Simulation summary

Q: What does optB88-vdW give for BiSbSi2Se6 (space group No. 146)?
A: The E_form is -0.37 eV atom⁻¹.

Q: What does r²SCAN give for scandium osmium boride (Sc2OsB2) (space group No. 127)?
A: The calculated energy band gap is 0.00 eV.

Q: What does r²SCAN give for URhAl (space group P-62m)?
A: The largest site-resolved magnetic moment is 2.02 μ_B, the magnetization is 0.00 T, the abs(P(EF)) is 0.0 % and the energy change from FM to the most stable non-FM ordering is -21 meV per magnetic atom.
Experiment gives URhAl (P-62m) an ordered moment of 0.94 μB (ZrNiAl type, for U, polarized neutron diffraction) and a saturation moment per atom of 0.35 μB (single crystal, 2 K, SQUID magnetometry).

Q: What does GGA-PBE give for Na2PtO3 (space group C2/c)?
A: The net spin moment is 0.00 μB/atom.